SrMgSi (Pnma) by G0W0 with spin-orbit coupling -> calculated band gap 0.5 eV
Fe5Al4 (I4/mmm) by r2SCAN+DMFT at 600 K with a fixed double counting, paramagnetic, with an assumed rate for phonons -> DMFT-calculated specific electrical resistance at 600 K 133 μΩ·cm
Ti6Si2B (P-62m) by isotropic Eliashberg theory in r2SCAN -> isotropic Eliashberg T_c 0.0 K
LaCuTe2 (P2_1/c), (111)-oriented surface by r2SCAN -> surface energy per unit area 0.4 J m⁻²
Li2MgCl4 (Imma) by Boltzmann equation in r2SCAN -> proportion of κ_L due to wave-like phonon tunnelling at 300 K (Boltzmann equation, r2SCAN) 16.20 %, r2SCAN Boltzmann-transport lattice thermal conductivity anisotropy (highest/lowest direction) at 300 K 1.58, lattice contribution to the thermal conductivity along the least conducting axis at 300 K, calculated by solving the BTE with the r²SCAN functional 1.96 W m⁻¹ K⁻¹, average relative linewidth ⟨Γ/ω⟩ at 300 K from the r2SCAN phonon Boltzmann equation 5.76 %, avg. lattice thermal conductivity (LTC) at 300 K with the r2SCAN meta-GGA 2.34 W m⁻¹ K⁻¹
GeSiS3 (P2_1/c) by r2SCAN with the gap of HSE06, with independent particles -> imaginary refractive index k of the film at 193 nm 1.72, Re(ñ) of the film at 193 nm 2.55
Mg8Au6Al (R-3) by r2SCAN -> magnetic moment 0.0 μB per atom
rhombohedral Lu6MoO12 (R-3) by HSE06 -> magnetic moment 0.0 μB per atom
Ti2Ge (P6_3/mmc) by r2SCAN -> formation enthalpy -0.6 eV per atom
Er3Co2Ge4 (C2/m), (001)-oriented surface by r2SCAN -> surface energy per unit area 1.2 J m⁻²
Sc2O2Se (P6_3/mmc) by Boltzmann equation in the hybrid HSE06 -> κ_C/(κ_P + κ_C) at 300 K (phonon BTE, HSE06) 1.90 %, HSE06 Boltzmann-transport lattice thermal conductivity anisotropy (highest/lowest direction) at 300 K 1.05, phonon thermal conductivity κ_ph at 300 K in the direction of poorest heat conduction, calculated with HSE06 12.41 W m⁻¹ K⁻¹, average fractional linewidth Γ/ω at T = 300 K from the HSE06 phonon BTE 1.38 %, average κ_L at 300 K (HSE06, BTE) 12.80 W m⁻¹ K⁻¹
Ti4C3Bi (R-3m) by r2SCAN (remark: the magnetic order is undecided) -> maximum atomic magnetic moment μ_max 0.26 Bohr magnetons, net magnetization 0.00 T, absolute value of the spin polarization at E_F 0.00 %, energy change from FM to the most stable non-FM ordering -1 meV per magnetic atom
CaGaP (Pna21) by r2SCAN -> formation enthalpy -0.9 eV per atom
Zn3InGaO6 (R3m), (11-20)-oriented surface by r2SCAN -> surface energy per unit area 1.2 J m⁻²
GdYV2O8 (I-4m2), (310)-oriented surface by r2SCAN+U -> surface energy per unit area 0.8 J m⁻²
MgCdTe2 (P-4m2) by HSE06 -> calculated min. direct gap 2.29 eV, D_calc 4.70 g/cm³, decomposition energy (negative if stable) 3 meV per atom
WRu3 (P6_3/mmc) by G0W0 from r2SCAN -> hot-electron lifetime at 2 eV (G0W0) 9.0 fs, hot-electron inelastic mean free path at 2 eV calculated with G0W0 2.68 nm, hot-electron inelastic mean free path at 5 eV calculated with G0W0 1.7 nm, G0W0 hole lifetime at 2 eV 5.2 fs, hot-hole inelastic mean free path λ_h at 2 eV from one-shot GW 1.6 nm
Ga2SbP (P-4m2) by HSEsol -> high-frequency dielectric constant ε_∞ 11.44, lowest optical phonon frequency at Γ 78 1/cm, highest Γ-point phonon frequency including LO–TO splitting 354 1/cm
LaTa2O6 (C2/m) by r2SCAN -> modulus of rigidity (G) 65 GPa, Young modulus 169 GPa
MgAl2Te4 (I-4) by r2SCAN+rVV10 -> K_0 32 GPa
Ti6Zn5In (Immm) by r2SCAN (remark: the magnetic order is undecided) -> maximum atomic magnetic moment μ_max 0.81 Bohr magnetons, net magnetization 0.36 T, absolute value of the spin polarization at E_F 9 %, energy change from FM to the most stable non-FM ordering 1 meV per magnetic atom
KAu3Cd2 (Cmcm), (130) surface by r2SCAN -> WF 3.6 eV
BaGe2O5 (Cmce) by r2SCAN -> K_0 113 GPa
AgInSnS4 (P4_122), carriers: both by HSE06 with spin-orbit coupling where it matters, over all directions -> m_e* 0.16 m_0
InS (P6_3/mmc) by r2SCAN+rVV10 -> mean atomic volume 26 Å^3/atom; vs observed: InS (Pnnm): volume 23.29 Å³/atom (diffraction)
PtAg3 (Pm-3m) by PBEsol -> phonon-limited resistivity along the most conductive direction at 300 K, including spin-orbit coupling 3.25 μΩ·cm, ratio of the largest to the smallest principal resistivity with spin-orbit coupling (SOC) 1.00, Ziman electron-phonon resistivity at 77 K with SOC 0.61 μΩ·cm, relative temperature coefficient of the electron-phonon resistivity, d(ln ρ)/dT, at 300 K with spin-orbit coupling (SOC) 0.350 % per K, Drude relaxation time at 300 K with spin-orbit coupling 33.9 fs, plasma frequency (PBEsol+SOC) 6.67 eV
NaCo2(SeO4)2(OH)·H2O (Cm) by r2SCAN+U -> formation enthalpy -1.2 eV per atom
MgGeP2 (I-42d) by evGW0 -> calculated band gap 2.4 eV; vs observed: MgGeP2 (sphalerite, F-43m): band gap 2.0 eV
ZnSb2O6 (P42/mnm) by DD-r2SCANH with spin-orbit coupling -> calculated band gap 3.8 eV; vs observed: band gap 3.35 eV (powder, UV-vis diffuse reflectance)
BaAl2Si2O8 (P-3), at: L by r2SCAN, harmonic -> lowest zone-centre optical mode frequency calculated with r2SCAN (negative if imaginary) 85 1/cm, max. phonon frequency at q = 0 (r2SCAN, without NAC) 1177 1/cm, softest cell-doubling zone-boundary phonon in r2SCAN (imaginary frequencies given as negative) -19 1/cm, largest imaginary phonon frequency (r2SCAN, given as negative, 0 if none) -19 1/cm, ω_max (r2SCAN) 1265 1/cm, r²SCAN minimum phonon frequency at L (imaginary frequencies reported as negative) -19 1/cm
UIr2Ge2 (P4/nmm) by r2SCAN -> maximum atomic magnetic moment μ_max 2.34 Bohr magnetons, net magnetization 0.00 T, absolute value of the spin polarization at E_F 0.00 %, energy change from FM to the most stable non-FM ordering -125 meV per magnetic atom
ZrB12 (Fm-3m) by r2SCAN -> D_calc 3.63 g/cm³, decomposition energy (negative if stable) 17 meV per atom, cohesion energy 6.38 eV per atom, electronic DOS g(E_F) 0.10 per eV per atom; vs observed: density 3.65 g/cm³ (cubic)